Task: estimate the SCAN0 result for Si2CN4 (Aea2) (under biaxial strain of -1% in the (001) plane).
Answer: calculated smallest direct gap 6.954 eV

Q: What does PBEsol give for KClF2 (R-3m)?
A: The volume is 23.0 Å³ per atom.

Q: What does PBEsol give for TaCoSi (F-43m)?
A: The mean electron effective mass is 1.48 electron masses.

Q: What does HSE06 give for Zr3MoRu2Si3 (Amm2)?
A: The volume is 15.9 Å³ per atom.

Q: What does PBEsol give for Pd2Ag2Al (I4/mmm) (remark: without LO-TO splitting)?
A: The highest zone-center phonon frequency is 337 cm⁻¹.

Q: What does PBEsol give for ZnReO3 (R-3)?
A: The lowest optical phonon at the zone centre (negative if imaginary) is 157.2 cm⁻¹.

Q: What does PBEsol give for K4Pd2TeSe3 (Cm) (remark: doubtful)?
A: The mean electron effective mass is 0.45 electron masses.

Q: What does r2SCAN give for MgGa2S2Te2 (C2)?
A: The lattice constant a is 8.190 Å, the lattice constant b is 10.83 Å, the lattice constant c is 5.791 Å, the density is 4.201 g/cm³, the mean distance to the nearest neighbour is 2.419 Å and the β of the conventional cell is 132.0 °.

Task: estimate the PBEsol result for RbCd2BO3Cl2 (R32).
Answer: mean electronic relative permittivity 2.566, long-wavelength refractive index (mean over directions) 1.602 and birefringence (extraordinary less ordinary index) -0.009

Q: What does PET-MAD-S 1.6+D3(BJ) (machine-learned potential) give for Ag2CdPbS4 (I-42m)?
A: The shear modulus (Hill average) is 10.88 GPa, the Young's modulus (Hill average) is 30.64 GPa, the elastic constant C11 is 61.96 GPa, the elastic constant C12 is 51.62 GPa, the elastic constant C13 is 51.39 GPa and the elastic constant C33 is 64.03 GPa.

Q: What does SevenNet-0 (machine-learned potential) give for MgBeGeSiAs4 (I-4) (constrained to the MnBeGeSiAs4 lattice) (remark: without LO-TO splitting)?
A: The highest zone-center phonon frequency is 469 cm⁻¹.

Task: estimate the vdW-DF-cx result for Mo2WB2 (P4/mbm).
Answer: calculated band gap 0.00 eV

Task: estimate the PBEsol result for TeO2 (Fdd2) (under biaxial strain of +2% in the (001) plane).
Answer: lowest optical phonon at the zone centre (negative if imaginary) 135.8 cm⁻¹, mean electronic relative permittivity 5.067 and long-wavelength refractive index (mean over directions) 2.251
As measured, unstrained TeO2 (P41212) has a refractive index of 2.26 (at 633 nm). As measured, unstrained TeO2 (alpha, tetragonal paratellurite, P41212) has an electronic permittivity of 5.38 (single crystal, along c, 300 K, FT-IR reflectance).

Task: estimate the optB86b-vdW result for BiSb3S4Te2 (Pm) (remark: doubtful: the cell and its end members may not have kept one structure).
Answer: energy of mixing from Bi2S2Te and Sb2S2Te in the R-3m structure -2.507 meV/atom

Task: estimate the HSE06 result for ScLaPt2Al2 (P-3m1).
Answer: volume 20.1 Å³ per atom

Q: What does r2SCAN+D3(BJ) give for PdPtSn2S8 (P-1)?
A: The longest distance from S to its first shell of neighbours is 2.559 Å.